Simulation summary

With rVV10, we obtain for Zn2SiGeSe6 (R3, No. 146) (+1.5% axial strain in the [0001] direction) an average volume per atom of 23 Å3/atom. With r²SCAN+D3(BJ), we obtain for InGaAlVAs4 (Pm, No. 6) (+1.6% axial strain in the [100] direction) an average volume per atom of 24 Å3/atom. With r²SCAN+SOC, we obtain for TaSiAs (P4/nmm, No. 129) an average volume per atom of 16 Å3/atom. Measurements on it find a volume of 16.03 Å³/atom (diffraction). With DFT (PBEsol), we obtain for Pb4CdHgS4Se2 (P1, No. 1) an average volume per atom of 26 Å3/atom.